Computed values

crystal; space group; case; theory; remark; net magnetic moment μ [Bohr magnetons per atom]; expt.
tetragonal PdNi2Ga; P4/mmm; biaxially strained by +0.8% in the (110) plane; HSEsol; -; 0.3; -
trigonal NbReSSe3; P3m1; -; GGA-PBEsol; -; 0.0; -
cubic TaCoCu4; F-43m; same cell size and shape as TaIrCu4; r²SCAN; doubtful: the cells may be in different spin or electronic states, so their differences needn't come from the stated change; 0.1; -
orthorhombic FeRhPt4; Amm2; same cell size and shape as FeRhNi4; HISS; -; 1.1; -
As2CuO4; P4/ncc; -; LDA; not the ground state; 0.1; As2CuO4 (P42/mbc): net moment = 0.15 μB/atom (at 1.85 K, by SQUID magnetometry, on randomly oriented crystals)
YCo4Ga; F-43m; -; LDA; -; 0.5; YCo4Ga (alloy, P6/mmm): saturation moment per atom = 0.7167 μB (4 K, magnetisation to 9 T)
orthorhombic TiAg; Pmma; -; r2SCAN+SOC; -; 0.7; -
rhombohedral NiPt3Au4; R-3m; -; GGA-PBEsol; doubtful; 0.1; -